K$_2$RbI$_3$ (space group P$\bar{3}$m1, trigonal), (10$\bar{1}$0) surface, 13.1-Å-thick slab by HSE → calculated lowest direct band-gap energy E$_{dir}$ 3.518 eV
MgSO$_4$ (space group I$\bar{4}$, tetragonal), (1 0 0) surface, 10.4-Å-thick slab by GGA-PBEsol → calculated lowest direct band-gap energy E$_{dir}$ 4.936 eV
InGeTe$_3$ (space group R$\bar{3}$, rhombohedral), ultrathin sheet, 1L nanosheet by rVV10 → calculated lowest direct band-gap energy E$_{dir}$ 0.708 eV
MoTe$_2$ (space group P$\bar{6}$m2, hexagonal), ultrathin sheet, 4L by HISS → calculated lowest direct band-gap energy E$_{dir}$ 1.451 eV; vs measured: bulk MoTe2 (P63/mmc): smallest direct gap 1.03 eV (room-temperature photoluminescence)
gamma-CuI, (1 1 0) surface, 10.5-Å-thick slab by HSE → calculated lowest direct band-gap energy E$_{dir}$ 2.933 eV; vs measured: bulk CuI (γ, F-43m): band gap 3.1 eV (direct)
TlCdF2Br (space group P4mm), sheet, 1 layer by EV93 → calculated lowest direct band-gap energy E$_{dir}$ 0.928 eV
Sn$_2$CuAs$_3$ (space group Cc, monoclinic), (0 1 0) surface, 12.4-Å-thick slab by HSE (remark: doubtful: the gap is so narrow that the bands may be crossed or inverted) → calculated lowest direct band-gap energy E$_{dir}$ 0.539 eV
CeSr$_2$O$_4$ (space group Pbam, orthorhombic), (1 0 0) surface, 6.1-Å-thick slab by sX-LDA → calculated lowest direct band-gap energy E$_{dir}$ 2.970 eV